Calculated properties

At the DFT (LDA) level, V2Si (I4/mcm) shows an E_f of -0.4 eV per atom.

At the MACE-MPA-0 (machine-learned potential) level, NbZrSc2Ge2 (P-4m2, no. 115) shows a lowest optical phonon frequency at Γ (imaginary shown as negative) of 104.9 cm⁻¹.

According to DFT (r2SCAN), Ga4B2As3Sb3 (P3m1, no. 156) (biaxial ε∥ = +1%, (0001) plane) has a strain energy of 1.954 meV/atom and an average in-plane stress (tensile positive) of 1.369 GPa.

At the DFT (PBEsol) level, Tl2SiSe3 (P-1) (-2.4% biaxial strain in the (001) plane, other dimensions held) shows a strain energy of 5.226 meV/atom and an average in-plane stress (tensile positive) of -1.369 GPa.

At the DFT (PBEsol) level, ZnCd4Se5 (R3m) shows an elastic tensor component C13 of 38.04 GPa, an elastic tensor component C33 of 90.41 GPa, an elastic tensor component C44 of 14.58 GPa, a Poisson's ratio (Voigt–Reuss–Hill average) of 0.358, a vL (polycrystal) of 3.682 km s⁻¹ and a speed of sound (shear waves, polycrystal) of 1.733 km s⁻¹.

According to hybrid DFT (HSE06), ZrSnGe2O7 (C2, no. 5) has a cell length a of 7.203 Å, a unit-cell parameter b of 8.808 Å, a cell parameter along the c axis of 4.862 Å, a calculated density of 5.118 g/cm3, an average distance from each atom to its closest neighbor of 1.820 Å and an angle between the a and c axes of the conventional cell of 100.7 °.

At the hybrid DFT (HSE06) level, rubidium cadmium trichloride (P63/mmc, no. 194) shows a volume of 30 Å3/atom. In experiments on RbCdCl3 (Pnma), the volume is 26.90 Å³/atom (diffraction).

According to DFT (r2SCAN), ordered SnCdS0.5Se1.5 (R3m, no. 160) has a volume of 24 Å3/atom.

At the rev-vdW-DF2 level, Zn3AuCdRh (I4/mmm, no. 139) (remark: doubtful: it includes the strain energy of another functional's geometry) shows an E_f of -0.2 eV per atom.

At the hybrid DFT (HSE06) level, bismuth orthoarsenate (I41/a, no. 88) shows a calculated minimum direct band gap of 4.587 eV.

At the OFR2 level, PdTa4 (I4/mmm, no. 139) shows a volume of 17 Å3/atom.

According to DFT (r2SCAN), Nb3C2 (R-3c, no. 167) (in the Zr3C2 lattice) has a mean density of states in a window of roughly ±0.2 eV centred on EF of 0.625 states/eV per atom.